Simulation summary

Within PET-MAD-S 1.6 (machine-learned potential), Na4BrCl3 [Pm-3m] is found to have an average volume per atom of 23.1 Å³ per atom.
ZrPCl [P-4m2] was studied in PBEsol, where its lowest optical-branch frequency at the BZ center (negative for an imaginary mode) equals -50.24 cm^-1.
Within GW (G0W0@PBE), In2AlN3 [P-3m1] (at 4 GPa) is found to have a calculated band-gap energy of 1.77 eV.
Ag2MnSiO4 [Pmn21] was studied in r²SCAN, where its largest local magnetic moment (spin contribution) equals 4.490 μ_B.
C13Si3 [P3m1] was studied in PBEsol, where its mass density equals 3.451 g/cm3, its average distance from each atom to its closest neighbor equals 1.627 Å, its lattice constant a equals 2.580 Å, its c equals 20.06 Å and its ⟨d⟩ from the C site to its 4 NNs equals 1.601 Å.
As measured, unstrained SiC (P3m1) has a volume of 10.35 Å³/atom (diffraction). Within Tersoff (force field), 14H-SiC (-1.6% uniaxial strain along [11-20]) is found to have an average volume per atom of 10.0 Å³ per atom.
BaCuVF6 [P-31c] was studied in r²SCAN, where its largest local magnetic moment (spin contribution) equals 2.000 μ_B.
Within PBEsol, CsGeI2Br [Pmmm] (+1.6% biaxial strain in the (001) plane) is found to have a distance from I to its farthest first-shell neighbor of 3.002 Å and an out-of-plane strain normal to (001) of -0.950 %.
CO2 [P6_222] was studied in LDA, where its ΔE (vs. P41212 phase) equals 245.2 meV/atom.
zinc-blende SiGe [F-43m] (+1.5% biaxial strain in the (001) plane) was studied in Tersoff (force field), where its average volume per atom equals 21.6 Å³ per atom.
NaMgAlO3 [C2/c] was studied in PBEsol, where its heat of formation equals -2.32 eV per atom.
Experiment gives unstrained CaCl2 (deformed rutile, Pnnm) a static permittivity of 10.5. Within r2SCAN+D3(BJ)-ATM, CaCl2 [R-3m] (on the lattice of CdCl2) is found to have a static dielectric constant ε_0 of 4.7.